Li2TaBiO6 (R3) | SevenNet-0 (machine-learned potential) | incompressibility: 90 GPa
SnCoMnTi (F-43m, no. 216) | r2SCAN | incompressibility: 195 GPa
Ni8W (I4/mmm, no. 139) | r2SCAN | incompressibility: 245 GPa
AuCdSb (P63mc, no. 186) | r2SCAN | incompressibility: 73 GPa
Cu3ZnO4 (Pm-3n, no. 223) | SevenNet-l3i5 (machine-learned potential) | incompressibility: 175 GPa
Pb2KF5 (I4/mmm, no. 139) | r2SCAN+rVV10 | incompressibility: 37 GPa
FeHf2Si (Pmmn, no. 59) | MACE-MPA-0 (machine-learned potential) | incompressibility: 136 GPa
ordered Ti4FeIn0.5Ga2.5 (I4/mmm, no. 139) | PET-OMat-S (machine-learned potential) (remark: doubtful: the cell is unstable against strain in DFT) | incompressibility: 119 GPa
Nb3Cu2Al4 (C2/m) | PET-OMAD-S (machine-learned potential) | incompressibility: 140 GPa
Ba4SbO6 (R-3c, no. 167) | PBEsol | incompressibility: 79 GPa
RhGe2 (Fm-3m) | PET-MAD-S 1.6 (machine-learned potential) | incompressibility: 124 GPa
MgHg4S5 (P3m1), P3m1 order with 20% unlike pairs | SevenNet-0+D3(BJ) (machine-learned potential) | incompressibility: 54 GPa
HfTlAg3S4 (P-43m, no. 215) | PBEsol | incompressibility: 42 GPa
ordered Hg0.6Zn0.4S (R3m, no. 160) | Stillinger-Weber (force field) | incompressibility: 83 GPa
Cd3Hg2S5 (Imm2) | BEEF-vdW | incompressibility: 48 GPa
CoMn5 (Cmmm, no. 65) | MEAM (force field) | incompressibility: 148 GPa
Li2SnF6 (lithium hexafluorostannate) (P-31m, no. 162), lattice fixed to that of Li2PbF6 | SevenNet-0 (machine-learned potential) | incompressibility: 41 GPa
SnSrSe2 (P4/mmm, no. 123) | MACE-MPA-0 (machine-learned potential) | incompressibility: 44 GPa
InHF2 (P63/mmc, no. 194) | HSE06 | incompressibility: 20 GPa
SnIrS4 (P2/m, no. 10) | rVV10 | incompressibility: 58 GPa
Föppl-structure dilithium peroxide | PBEsol+D3(BJ) | incompressibility: 85 GPa; vs observed: bulk modulus = 94.77 GPa (powder, synchrotron XRD in a diamond anvil cell to 57 GPa)
TaMg2Se3 (P-3m1, no. 164) | r2SCAN | incompressibility: 87 GPa
PtGe (platinum monogermanide) (P63/mmc, no. 194) | LDA | incompressibility: 176 GPa
Ga2TiZn (P4/mmm, no. 123) | PBEsol | incompressibility: 118 GPa